compound & space group & measured & functional & remark & net magnetic moment [μB per atom] \\
\hline
Ta2Nb2Pd & #69 & - & r2SCAN & - & 0.00 \\
La2Sm3CuBi3 & #193 & - & r2SCAN & 4f moments left out; the magnetic order is undecided & 0.10 \\
AgAcO2 & #166 & - & r2SCAN & - & 0.00 \\
Ca2NiO2(PO4) & #36 & - & r²SCAN+U & - & 0.00 \\
CsTl4Cl5 & #65 & - & PBE & - & 0.00 \\
HoCo3B2 & #191 & saturation moment per atom = 1.627 μB (magnetization at 4.2 K up to 7 T) & r2SCAN & 4f moments left out & 0.00 \\
V2SiB2 & #187 & - & r2SCAN & - & 0.00 \\
Ti2TaSiC2 & #194 & - & r2SCAN & - & 0.00 \\
rubidium copper trifluoride & #127 & - & r²SCAN+rVV10 & - & 0.00 \\
CsAgHgTe2 & Cmme & - & r²SCAN+rVV10 & - & 0.00 \\
LuYCl6 & R-3 & - & r²SCAN+rVV10 & - & 0.00 \\
Cd3SbI3 & #25 & - & r²SCAN+rVV10 & - & 0.00 \\
ZnHfF6 & #148 & - & PBE & - & 0.00 \\
Cd2Fe3O8 & C2 & - & r2SCAN & - & 0.00 \\
thallium gallium ditelluride & #140 & - & PBE & - & 0.00 \\
La2YZr2Si4 & Pc & - & r2SCAN & - & 0.22 \\